compound  space group  case  experiment  theory  remark  result
Fe2MnAl  I4/mmm  -  -  r2SCAN+DMFT at 600 K with a fixed double counting  -  daylight transmittance of a metal's 10 nm film by DMFT 22 %; paramagnet's gap in DMFT's optics 0.0 eV; weight of the conductivity under 0.5 eV by DMFT, as a share of the bands' 63 %; absorption coefficient at 5000 nm by DMFT 28.7 per μm; reflectance at 5000 nm by DMFT 84 %; solar absorptance of a flat surface by DMFT 36.2 %
CaGaGe  P3m1  -  -  rev-vdW-DF2  -  formation energy -0.55 eV/atom
ScHf3N2  P-3m1  -  -  DFT (r2SCAN)  -  formation energy -1.34 eV/atom
Hf3Al4C6  R-3m  -  -  the Boltzmann equation for a metal (on r2SCAN's electron-phonon coupling, with PBEsol's spin-orbit correction)  -  mean free path of electrons at 300 K in r2SCAN, with any correction for spin-orbit coupling 11.6 nm; phonon-limited resistivity at 300 K in r2SCAN, with any correction for spin-orbit coupling 34.45 μΩ cm; resistivity at 300 K of a square wire 8 nm wide in r2SCAN, with any correction for spin-orbit coupling 45.5 μΩ cm; Drude lifetime of the electrons at 300 K in r2SCAN, with any correction for spin-orbit coupling 20.7 fs; ratio of the highest to the lowest resistivity by direction 13.35; phonon-limited resistivity at 300 K along the best direction 23.83 μΩ cm
ilmenite-type MgSiO3  -  -  -  DD-r2SCANH  -  excess of the least direct gap over the band gap by DD-r2SCANH 0.09 eV
rhombohedral LaCuO3  -  -  volume 11.54 Å³/atom (diffraction)  r2SCAN+U  -  volume 11.5 Å³/atom
V4CrOs  Cmmm  -  -  phonons alone in r2SCAN, at 300 K  -  mean free path of electrons at 300 K in r2SCAN 15.6 nm
Sr2MnRuO6  I4/m  -  -  PBEsol+DMFT at 600 K, paramagnetic, with an assumed rate for phonons  -  resistivity at 600 K by DMFT 3347 μΩ cm
Zr2Te3  R-3  -  -  DFT (r2SCAN)  -  width of the hyperbolic range of photon energy 0.06 eV; chroma C* 4; lightness L* 65; redness a* 3; yellowness b* 2; least plasma energy over polarisations 0.78 eV
SmNi4As2  P42/mnm  -  -  phonons alone in r2SCAN, at 300 K  -  mean free path of electrons at 300 K in r2SCAN, with any correction for spin-orbit coupling 3.9 nm; phonon-limited resistivity at 300 K in r2SCAN, with any correction for spin-orbit coupling 45.06 μΩ cm
PbSe3  P21/m  (10-3) facet  -  r2SCAN+rVV10  -  surface energy 0.26 J/m2
Ti2MnBe  Fm-3m  (331) facet, NSP calculation  -  DFT (r2SCAN)  -  surface energy 2.64 J/m2
FeSi-type OsSi  P213  (221) facet  -  DFT (r2SCAN)  may be polar  surface energy 2.54 J/m2
BiCd2O2(AsO4)  Cmc21  -  -  DFT (r2SCAN)  -  volume 14.2 Å³/atom
Ag2HgGeTe3Se  Cm  -  -  r2SCAN+rVV10  -  net magnetic moment 0.00 μB/atom
Ta5NbC6  C2/m  -  -  DFT (r2SCAN)  -  density 13.30 g/cm³; energy above competing phases 5 meV/atom; cohesive energy 8.31 eV/atom; states at Fermi level 0.28 per eV per atom
Ca4SiN4  P21/c  -  volume 15.05 Å³/atom (293 K, diffraction)  DFT (r2SCAN)  -  volume 14.8 Å³/atom
BiSb3Te6  R3m  -  Bi0.5Sb1.5Te3 (alloy, R-3m): thermal conductivity 1.3 W/(m K) (total, p-type bulk ingot)  Boltzmann equation in r2SCAN+rVV10  -  share of the lattice thermal conductivity that is tunnelling between modes at 300 K by the Boltzmann equation in r2SCAN 15.50 %; mean width of the phonons, as a share of their frequency, at 300 K by the Boltzmann equation in r2SCAN 3.30 %; mean lattice thermal conductivity at 300 K by the Boltzmann equation in r2SCAN 1.25 W/(m K)
Sr2ZnAl3  Cm  -  -  DFT (PBEsol)  -  shear modulus 33 GPa; Young's modulus 80 GPa
double perovskite Ba2NiWO6  -  -  -  hybrid DFT (HSE06)  -  electronic permittivity 4.51; lowest optical vibration at Γ 121 cm⁻¹; highest vibration at Γ, with the longitudinal shift 833 cm⁻¹; mean frequency of the polar vibrations 198 cm⁻¹
Pd2InGa  P63/mmc  (10-11) facet  -  DFT (r2SCAN)  -  surface energy 1.22 J/m2
YIn(PO4)2  I-4m2  -  -  DFT (r2SCAN)  -  shear modulus 65 GPa; Young's modulus 171 GPa
Cu5Au  Cmmm  -  -  r2SCAN+rVV10  -  net magnetic moment 0.00 μB/atom
LiNiRhF6  P42nm  -  -  r2SCAN+U  without scattering by spins  lattice thermal conductivity along a at 300 K by the Boltzmann equation in r2SCAN+U 6.63 W/(m K); lattice thermal conductivity along b at 300 K by the Boltzmann equation in r2SCAN+U 6.63 W/(m K); lattice thermal conductivity along c at 300 K by the Boltzmann equation in r2SCAN+U 7.78 W/(m K); lattice thermal conductivity in its best direction at 300 K by the Boltzmann equation in r2SCAN+U 7.78 W/(m K); mean lattice thermal conductivity with one isotope of each element at 300 K by the Boltzmann equation in r2SCAN+U 7.05 W/(m K)
CoRhAs  Pnma  (001) surface  -  DFT (r2SCAN)  -  work function 4.53 eV
Nd2Zn2Ga3  Cmcm  -  -  anisotropic Eliashberg theory in PBEsol  -  superconducting temperature by anisotropic Eliashberg theory 0.4 K
Al2GeSe  I-42d  -  -  DFT (r2SCAN)  -  density 3.61 g/cm³; energy above competing phases 13 meV/atom; cohesive energy 3.84 eV/atom
Au2HfAl  Fm-3m  -  -  DFT (r2SCAN)  -  density 14.08 g/cm³; energy above competing phases 46 meV/atom; cohesive energy 4.73 eV/atom; states at Fermi level 0.26 per eV per atom
AcSb  Fm-3m  -  -  DFT (r2SCAN)  -  lattice thermal conductivity in its best direction at 300 K by the Boltzmann equation in r2SCAN 11.63 W/(m K)
V2Mn3Al  Cmmm  -  -  DFT (r2SCAN)  -  width of the hyperbolic range of photon energy 0.00 eV; chroma C* 2; lightness L* 76; redness a* -1; yellowness b* -1; least plasma energy over polarisations 3.76 eV
Sr2V3O9  Cc  -  -  r2SCAN+U  -  formation energy -2.85 eV/atom
LiLaW2O8  P-1  (100) surface  -  DFT (r2SCAN)  -  surface energy 0.48 J/m2